Computed values

compound; space group; case; functional; remark; result; observed
Zn2Sn2PBi3; C2; -; DFT (r2SCAN); -; density of states within about 0.4 eV of the Fermi level 0.069 states/eV per atom; -
Sc3GeS2; Immm; -; DFT-PBEsol; -; lowest optical phonon at the zone centre (negative if imaginary) 125.2 cm⁻¹; -
RbNa2Bi; Fm-3m; (110) surface, 16.9 Å film; TASK; -; ionization potential 2.38 eV; -
uranium oxytelluride; P4/nmm; -; HSE03; -; largest spin moment on one atom 1.742 μB; ordered moment = 2.7 μB (tetragonal, for U, neutron diffraction)
Ga5Al2As5Sb2; P1; point defect Sn_Ga (site 1 of 5), on 1 of 10 sublattice sites; r2SCAN+SOC; doubtful: it includes the strain energy of another functional's geometry; substitution energy 1.42 eV; -
CdHg2S3; Cc; -; SOGGA11; -; volume 28.5 Å³ per atom; -
Ta2As3P; C2/m; Sb substituting for As (8-fold site), 1 in 18; DFT (r2SCAN); -; "lattice constant a 9.316 Å; lattice constant b 3.413 Å; lattice constant c 13.42 Å; mean distance from the doped site to its 8 nearest neighbours 2.893 Å; change in volume per atom 1.013 %"; -
RhCu; I4_1/amd; point defect Rh_Cu×, supercell size: 32 atoms; rev-vdW-DF2; -; density of states within about 0.4 eV of the Fermi level 1.171 states/eV per atom; -
LiGeSe2; P-1; Te substituting for Se (site 3 of 6), 1 in 24; DSH; -; "calculated widest gap near the Fermi level 2.284 eV; calculated gap between filled and empty levels 2.284 eV"; undoped LiGeSe2 (P-1): band gap = 2.08 eV (UV-visible-NIR diffuse reflectance)
Ca3Mg3In8; C2/m; point defect Ca_i×, pure-element reservoirs, 28-atom supercell; hybrid DFT (HSE06); doubtful: it includes the strain energy of another functional's geometry; defect formation energy 1.86 eV; -
BaIr2BAs; I4mm; (100) surface, 6.0 Å film; r2SCAN+SOC; -; work function 4.02 eV; -
WTiMo2S8; Imm2; point defect V_Mo×, supercell size: 24 atoms; r2SCAN+rVV10; doubtful: the cell, or its vacuum, may be too small for this result; density of states within about 0.4 eV of the Fermi level 0.405 states/eV per atom; -
Y2Co2Sn; P2/m; -; hybrid DFT (HSE06); -; "density of states within about 0.4 eV of the Fermi level 0.397 states/eV per atom; spin polarisation near the Fermi level -5.19 %; largest spin moment on one atom 1.717 μB"; -
AgCu5Zn4; P4/mmm; (101) surface, 11.4 Å film; SevenNet-0 (machine-learned potential); -; surface energy 1.27 J/m²; -
CrAl; Pnma; (010) surface, 4.1 Å film; MGGAC; doubtful; net moment 0.01 μB per atom; -
PtAuAg2; Pmm2; point defect Cu_Ag (next to 6 Ag, 4 Au and 2 Pt), on 1 of 16 sublattice sites; DFT (r2SCAN); -; density of states within about 0.4 eV of the Fermi level 0.344 states/eV per atom; -
Pd3In; P6_3/mmc; -; rVV10; doubtful: it includes the strain energy of another functional's geometry; energy of formation -0.38 eV per atom; Pd3In (I4/mmm): formation enthalpy = -212.6 kJ/mol (powder, 320 K, liquid-tin solution calorimetry)
Ti5NbZn6; Immm; -; DFT (r2SCAN); doubtful; lowest optical phonon at the zone centre (negative if imaginary) 109.9 cm⁻¹; -
Cd4HgZnTe6; Cm; neutral Te vacancy (site 1 of 6), 36-atom cell, from the pure elements; DFT-PBEsol; -; defect formation energy 2.51 eV; -
Fe5PtPd4; P4/mmm; (110) surface, 7.6 Å film; HISS; -; calculated band gap 0.00 eV; -
EuMg2Sb2; P-3m1; point defect Kr_i×, supercell size: 30 atoms; TM; -; "density of states within about 0.4 eV of the Fermi level 1.429 states/eV per atom; spin polarisation near the Fermi level 97.21 %; net spin moment of the cell 42 μB; largest spin moment on one atom 6.514 μB"; -
ordered Ta0.75Nb0.25W; Pmmm; point defect Sc_Nb, on 1 of 4 sublattice sites; hybrid DFT (HSE06); -; density of states within about 0.4 eV of the Fermi level 0.679 states/eV per atom; -
Sc7Hf2; P-31m; -; DFT-PBEsol; -; bulk modulus 63 GPa; -
Ca2ZrO4; Pbam; H substituting for O (5-fold site), 1 in 16; hybrid DFT (HSE06); -; "calculated widest gap near the Fermi level 4.270 eV; calculated gap between filled and empty levels 0.922 eV; net spin moment of the cell 1 μB; largest spin moment on one atom 0.232 μB"; -